| Crystal | Space group | System | Theory | Remark | Calculated VBM–CBM gap [eV] | lab value |
|---|---|---|---|---|---|---|
| Al2Te2S | P4_1 | - | r²SCAN+rVV10 | - | 2.59 | - |
| titanium(IV) carbonate | P2_1/c | - | r²SCAN+rVV10 | - | 2.53 | - |
| NbLi5P3 | Imm2 | - | DFT (r2SCAN) | - | 0.00 | - |
| MoWO4 | Pmc2_1 | - | r²SCAN+U | - | 0.99 | - |
| InSc4N5 | P4/nmm | - | DFT (r2SCAN) | - | 0.00 | - |
| SrLaCu2O4 | Pmma | - | hybrid DFT (HSE06) | - | 2.80 | - |
| CaB2H8 | Ccce | - | hybrid DFT (HSE06) | - | 0.89 | - |
| Pt3CTe | P-1 | - | r²SCAN+rVV10 | - | 0.00 | - |
| MgTe | I-43m | - | r²SCAN+rVV10 | - | 3.04 | MgTe (zincblende, F-43m): band gap 3.4 eV (direct, low temperature) |
| CoNiSeS3 | P2_1 | - | DFT (r2SCAN) | - | 0.00 | - |
| Sc2LiO3 | C2/m | - | hybrid DFT (HSE06) | - | 0.00 | - |
| CdK4Rb2P2Te | P4/mmm | - | hybrid DFT (HSE06) | - | 1.29 | - |
| Cs6TeS | Imm2 | - | r²SCAN+rVV10 | - | 0.00 | - |
| B3NO6 | P1 | start: HSE06 | GW (G0W0@HSE06) | - | 5.82 | - |
| zirconium(IV) fluoride | P2_1/c | no spin | r²SCAN+U+rVV10 | - | 6.30 | - |
| chalcopyrite BeCN2 | I-42d | - | hybrid DFT (HSE06) | - | 5.18 | - |
| InGeF7 | Pnma | no spin | r²SCAN+U+rVV10 | - | 4.82 | - |
| strontium tetraborate | Pmn2_1 | - | hybrid DFT (HSE06) | - | 9.18 | optical gap 10.33 eV (orthorhombic Pmn21, optical absorption edge) |
| Mn3Dy2Si5 | P4/mnc | - | DFT (r2SCAN) | 4f levels left out | 0.00 | - |
| SbI2Cl | P-1 | - | r²SCAN+rVV10 | - | 2.42 | - |
| NiAs-type SnCu | - | - | DFT (r2SCAN) | - | 0.00 | - |
| Ti5Si2O | Pnma | - | DFT (r2SCAN) | - | 0.00 | - |
| o'-P2O5 | Pnma | - | hybrid DFT (HSE06) | - | 7.44 | P2O5 (amorphous): optical gap 8.6 eV (UV absorption edge) |
| La2NiSnS6 | Pmc21 | - | r²SCAN+rVV10 | - | 0.00 | - |
| VLaF7 | C2/c | - | r²SCAN+U+rVV10 | - | 1.48 | - |
| AgCrGe2 | Amm2 | - | DFT (r2SCAN) | - | 0.00 | - |
| CuFe | P4/mmm | - | DFT (r2SCAN) | - | 0.00 | - |
| disodium pentasulfide | Pccn | no spin | hybrid DFT (HSE06) | - | 2.27 | - |
| FeMnNiZnSm2Ba2O10 | P-4m2 | - | r²SCANh | 4f levels left out | 2.46 | - |
| Li7V5S12 | P-1 | - | DFT (r2SCAN) | - | 0.24 | - |
| VSnO3F | Pmn2_1 | - | r²SCAN+rVV10 | - | 0.00 | - |
| CoGaSb2 | P-1 | - | r²SCAN+rVV10 | - | 0.00 | - |